Simulation summary

* layered LiCoO2 (R-3m), -3% biaxial strain in the (10-10) plane: PET-OMAD-S+D3(BJ) (machine-learned potential) atomic volume 7 Å³/atom [expt.: unstrained LiCoO2 (R-3m): volume = 8.06 Å³/atom (diffraction)]
* layered LiRhO2 (R-3m): PET-OMAD-S (machine-learned potential) atomic volume 9 Å³/atom
* Zn2SSe (P3m1, #156), -0.8% (0001) biaxial strain: PBE atomic volume 22 Å³/atom
* Lu (P63/mmc), at 1.5 GPa: PBE atomic volume 28 Å³/atom [expt.: Lu (P63/mmc) at ambient pressure: volume = 29.69 Å³/atom (diffraction)]
* ZnTe (F-43m), -1.5% biaxial strain in the (110) plane: MACE-MPA-0 (machine-learned potential) atomic volume 29 Å³/atom [expt.: unstrained ZnTe (F-43m): volume = 28.22 Å³/atom (diffraction)]
* TiPtCoAl (P4mm, #99): PBE atomic volume 14 Å³/atom
* MoIr3 (P-6m2, #187): r2SCAN atomic volume 14 Å³/atom [expt.: MoIr3 (P63/mmc): volume = 14.29 Å³/atom (diffraction)]
* MgLu (R-3m, #166): rev-vdW-DF2 atomic volume 25 Å³/atom [expt.: MgLu (Pm-3m): volume = 25.89 Å³/atom (diffraction)]
* Sr2H2BrCl (P4mm): PBEsol atomic volume 20 Å³/atom
* TlLi2Sb (Fm-3m): PET-OMAD-S (machine-learned potential) atomic volume 21 Å³/atom
* AlB2-type NbB2 (P6/mmm, #191), uniaxial strain ε = +1% along [0001]: PBEsol atomic volume 9 Å³/atom
* C15 ZrMo2 (Fd-3m, #227), pressure: 5 GPa: PBEsol atomic volume 17 Å³/atom [expt.: ZrMo2 (Fd-3m) at ambient pressure: volume = 18.36 Å³/atom (diffraction)]
* hcp Hf (P63/mmc): PET-OMat-S (machine-learned potential) atomic volume 22 Å³/atom [expt.: volume = 22.38 Å³/atom (diffraction)]
* A15 Mo3Si: PBEsol atomic volume 14 Å³/atom [expt.: volume = 14.64 Å³/atom (diffraction)]
* AgCu2Sn (P-6m2, #187): PBEsol atomic volume 17 Å³/atom
* Cd2ZnTe3 (I-4m2): LDA atomic volume 31 Å³/atom
* NaCl-type LiI: PBEsol atomic volume 26 Å³/atom [expt.: volume = 27.00 Å³/atom (diffraction)]
* bcc Ba, uniaxial strain ε = +2.4% along [111]: optB86b-vdW atomic volume 60 Å³/atom [expt.: unstrained Ba (Im-3m): volume = 62.50 Å³/atom (5 K, diffraction)]
* KZnAs (P-6m2, #187): PBEsol atomic volume 26 Å³/atom [expt.: KZnAs (P63/mmc): volume = 26.43 Å³/atom (diffraction)]
* kotulskite (PdTe): PBE atomic volume 22 Å³/atom [expt.: volume = 21.17 Å³/atom (diffraction)]
* WAlB (Cmcm, #63): PBEsol atomic volume 12 Å³/atom
* trigonal Mg3Sb2: PET-OMAD-S (machine-learned potential) atomic volume 26 Å³/atom [expt.: volume = 26.18 Å³/atom (diffraction)]
* Y3AgIr2 (P-3m1, #164): LDA atomic volume 20 Å³/atom
* In2SbN (P-4m2, #115): PET-OMAD-S (machine-learned potential) atomic volume 24 Å³/atom
* rock-salt YS, uniaxial strain ε = +1% along [110]: PBEsol atomic volume 20 Å³/atom [expt.: unstrained YS (Fm-3m): volume = 20.65 Å³/atom (diffraction)]
* ZrOs (Pm-3m, #221): MACE-MPA-0 (machine-learned potential) atomic volume 18 Å³/atom [expt.: volume = 17.37 Å³/atom (diffraction)]
* half-Heusler HfPdSn: PBEsol atomic volume 21 Å³/atom [expt.: volume = 20.83 Å³/atom (diffraction)]
* CsCl-type ZrRu: PBEsol atomic volume 17 Å³/atom [expt.: volume = 17.16 Å³/atom (diffraction)]
* MgTe (F-43m): PBEsol atomic volume 33 Å³/atom [expt.: MgTe (P63mc): volume = 33.00 Å³/atom (diffraction)]
* rock-salt SrS (Fm-3m): PET-OMAD-S (machine-learned potential) atomic volume 27 Å³/atom [expt.: volume = 27.14 Å³/atom (diffraction)]
* BAlN2 (P3m1): PET-MAD-S 1.6+D3(BJ) (machine-learned potential) atomic volume 8 Å³/atom
* B1 LuN: PET-OMAD-S (machine-learned potential) atomic volume 13 Å³/atom [expt.: volume = 13.53 Å³/atom (diffraction)]